First-principles data

1. In4GaAlN6 in Cm: GFN1-xTB (tight binding) volume 15.6 Å³ per atom
2. Hf2SnSiO8 in I-4m2: DFT (PBE) volume 12.1 Å³ per atom
3. SnScSbS4 in F222: DFT (PBEsol) volume 22.9 Å³ per atom
4. Ta4MoWC2N4 in Cm: r2SCAN meta-GGA volume 11.4 Å³ per atom
5. Ba2ZrRuO6 in Fm-3m: MACE-MPA-0 (machine-learned potential) volume 14.3 Å³ per atom
6. Sr4Hf2ZrTiO12 in P4/m: MACE-MPA-0+D3(BJ) (machine-learned potential) volume 13.4 Å³ per atom
7. NiAl7 in Fmmm: PET-OMat-S (machine-learned potential) volume 15.2 Å³ per atom
8. HfFeSe in F-43m: PET-OMAD-S (machine-learned potential) volume 15.9 Å³ per atom
9. Ag4BrCl3 in Pm-3m: DFT (PBEsol) volume 20.9 Å³ per atom
10. hexagonal dinickel phosphide: MACE-MPA-0 (machine-learned potential) volume 11.1 Å³ per atom [lab value: volume = 11.17 Å³/atom (diffraction)]
11. Zn6Se3Te2S in P1: MACE-MPA-0 (machine-learned potential) volume 22.7 Å³ per atom
12. aluminium phosphate in I-4: PET-OMAD-S (machine-learned potential) volume 15.8 Å³ per atom [lab value: AlPO4 (P3221): volume = 12.88 Å³/atom (298 K, diffraction)]
13. Pb3Sn2SSe4 in R3m: r2SCAN meta-GGA volume 28.0 Å³ per atom
14. scheelite-type barium tungstate in I41/a: DFT (PBEsol) volume 16.4 Å³ per atom
15. theta-aluminum oxide: rigid-ion Morse (force field) volume 8.9 Å³ per atom [lab value: volume = 9.37 Å³/atom (diffraction)]
16. InGaO3 in R-3: DFT-LDA volume 10.9 Å³ per atom [lab value: InGaO3 (P63/mmc): volume = 11.42 Å³/atom (diffraction)]